Calculated properties

- Ag5Cl3I2 [Immm, No. 71]: GFN1-xTB (tight binding) Debye temperature Θ_D from the average sound velocity 157.0 K
- YAl4N5 [Immm]: MACE-MPA-0+D3(BJ) (machine-learned potential) average volume per atom 9.7 Å3/atom
- rutile NbO2 [P42/mnm]: PBE average volume per atom 12.0 Å3/atom [measured: NbO2 (I41/a): volume = 11.59 Å³/atom (diffraction)]
- Sc2InGa2N5 [R3m, No. 160]: r²SCAN a 3.153 Å, unit-cell parameter c 37.92 Å, calculated density 6.319 g/cm^3, average nearest-neighbor distance ⟨d_NN⟩ 2.197 Å
- ReMoSe4 [P-6m2]: r²SCAN (remark: doubtful: it includes the strain energy of another functional's geometry) formation energy -0.42 eV atom⁻¹
- α-iron: r²SCAN net magnetization 2.67 μB/atom [measured: saturation moment per atom = 2.22 μB (from saturation magnetisation)]
- NiCu [Pm-3m]: PBE DOS(E_F) 1.479 states/eV per atom, Fermi-surface average of v_F 1.878 10⁵ m/s, largest atomic spin magnetic moment 0.081 Bohr magnetons
- ZrSSe [P21/m, No. 11]: LDA average volume per atom 22.3 Å3/atom
- BaNiOSe [Cmcm, No. 63], [100] axis strained uniaxially by -1%: PBE density of states within about 0.2 eV of the Fermi energy 0.729 states/eV per atom, energy difference ΔE with respect to the unstrained lattice 0.624 meV per atom, uniaxial tensile stress (negative in compression) -0.704 GPa
- Co3V2Si4 [P-3m1, No. 164]: MACE-MPA-0 (machine-learned potential) average volume per atom 13.4 Å3/atom
- NbWS3Se [C2/m], +0.75% biaxial strain in the (100) plane: PBE+D3(BJ) average volume per atom 18.9 Å3/atom
- In2Ga5As7 [P1, No. 1], (100)-plane biaxial strain: -1.2%: PBE (remark: doubtful: it relaxed to a cell whose proportions differ from the given one's by over 8%) average volume per atom 24.9 Å3/atom